* orthorhombic ordered Hf0.25Ti0.75O2 [C222, orthorhombic], uniaxially strained by +2.25% along [100]: DFT-LDA calculated smallest direct gap 2.163 eV
* hexagonal CaMg4Y [P-6m2, hexagonal]: r2SCAN meta-GGA density of electronic states g(E) within roughly 0.4 eV on either side of the Fermi level 0.718 states/eV per atom
* pyrophanite (MnTiO3) [R-3]: GGA-PBE elastic tensor component C44 45.70 GPa, highest spin moment of any atom 3.954 μB, Hill-averaged Poisson ratio 0.335, longitudinal wave velocity of the polycrystalline aggregate 7.210 km/s, transverse wave speed cT in a polycrystalline solid 3.595 km/s, θD from elastic constants 540.6 K; vs observed: ordered moment = 4.55 μB (trigonal, for Mn, 4.2 K)
* cubic CaTiO3 [Pm-3m, cubic], constrained to the PbTiO3 lattice: MACE-MPA-0 (machine-learned potential) longitudinal wave velocity of the polycrystalline aggregate 8.308 km/s, transverse wave speed cT in a polycrystalline solid 4.834 km/s, θD from elastic constants 686.9 K; vs observed: CaTiO3 (perovskite, Pnma): longitudinal speed of sound = 8.84 km/s (isotropic aggregate), transverse speed of sound = 5.07 km/s (isotropic aggregate); unstrained CaTiO3 (perovskite, Pnma): Debye temperature = 750 K (from elastic constants, from room-temperature mean sound velocity)
* mohite (Cu2SnS3), ε_biax = -3% in the (001) plane: PW91 ΔE vs. the undeformed cell 14.75 meV per atom, mean in-plane stress (negative in compression) -3.833 GPa
* Sr2HfZrO6 [P4/mmm]: r2SCAN meta-GGA ΔHf -3.58 eV/atom
* trigonal ordered MoSSe0.5Te0.5 [P3m1, trigonal]: rev-vdW-DF2 calculated band gap 0.43 eV
* RbSr3AsSe2 [P4/mmm], -3% biaxial strain in the (001) plane, other dimensions held: vdW-DF-cx density of electronic states g(E) within roughly 0.2 eV on either side of the Fermi level 0.195 states/eV per atom, ΔE vs. the undeformed cell 18.82 meV per atom, mean in-plane stress (negative in compression) -3.064 GPa
* orthorhombic NaMn2O4 [Pnma, orthorhombic]: PBE+U lattice parameter a 9.005 Å, cell parameter along the b axis 2.910 Å, lattice constant c 11.38 Å; vs observed: a = 8.905, b = 2.852, c = 11.082 Å (single crystal, single-crystal X-ray diffraction, on the paper's own axes)
* trigonal LaYO3 [P-3m1, trigonal], ε_biax = +1% in the (10-10) plane: GGA-PBEsol lattice constant c 11.95 Å, D_calc 6.218 g/cm^3, avg. NN distance rNN 2.321 Å, shortest Y–neighbor distance in the first coordination shell 2.246 Å, maximum distance from Y to its first-shell neighbors 2.250 Å, relative change in the (10-10) interplanar spacing -1.206 %
* trigonal ordered W0.5Mo0.5SeTe [P3m1, trigonal]: r2SCAN+rVV10 (remark: without LO-TO splitting) highest-frequency Γ mode without LO–TO splitting 342 cm⁻¹
* orthorhombic ordered Hf0.25Zr0.75O2 [Pmm2, orthorhombic]: vdW-DF-cx (remark: doubtful) direction-averaged hole mass mh (harmonic mean) 1.559 m_0
* hexagonal Cu3Te2Se [P-6m2, hexagonal]: GGA-PBEsol mean atomic volume 22.8 Å³ per atom
* PtGeSb2Te5 [P3m1]: DFT-LDA density of electronic states g(E) within roughly 0.2 eV on either side of the Fermi level 0.626 states/eV per atom
* rhombohedral Li4NCl [R-3m, rhombohedral], ε_biax = -1% in the (0001) plane: GLLB-SC (remark: doubtful) direction-averaged hole mass mh (harmonic mean) 1.387 m_0
* tetragonal CsBrF [I4/mmm, tetragonal], ε_biax = +1.5% in the (001) plane: GGA-PBEsol ΔE vs. the undeformed cell 0.939 meV per atom, mean in-plane stress (negative in compression) 0.455 GPa
* cubic CuIn2O4 [Fd-3m, cubic]: rVV10 total magnetic moment per atom 0.14 μB/atom
* monoclinic ordered Ga0.5Al0.5N [Cm, monoclinic], ε_biax = +2.4% in the (001) plane: GGA-PBE direction-averaged hole mass mh (harmonic mean) 0.567 m_0, ΔE vs. the undeformed cell 13.62 meV per atom, mean in-plane stress (negative in compression) 7.980 GPa
* tetragonal CdMnSb2 [P4/nmm, tetragonal]: GGA-PBEsol (remark: doubtful) lattice constant c 10.08 Å
* tetragonal ordered Cd0.5Hg0.5Se [P-4m2, tetragonal]: GGA-PBE (remark: without LO-TO splitting) highest-frequency Γ mode without LO–TO splitting 175 cm⁻¹
* tetragonal RbCd2AsSe [I-4m2, tetragonal]: GGA-PBEsol mean atomic volume 32.5 Å³ per atom
* tetragonal LiBiS2 [P4/mmm, tetragonal]: GGA-PBE lattice parameter a 4.006 Å, lattice constant c 5.448 Å, D_calc 5.319 g/cm^3, avg. NN distance rNN 2.724 Å, shortest S–neighbor distance in the first coordination shell 2.724 Å, maximum distance from S to its first-shell neighbors 2.832 Å
* orthorhombic CdSeO4 [Cmcm, orthorhombic]: r2SCAN meta-GGA (remark: without LO-TO splitting) highest-frequency Γ mode without LO–TO splitting 933 cm⁻¹
* trigonal ordered Hg0.25Zn0.75S [P3m1, trigonal], ε_biax = +0.75% in the (0001) plane: r2SCAN meta-GGA direction-averaged hole mass mh (harmonic mean) 0.465 m_0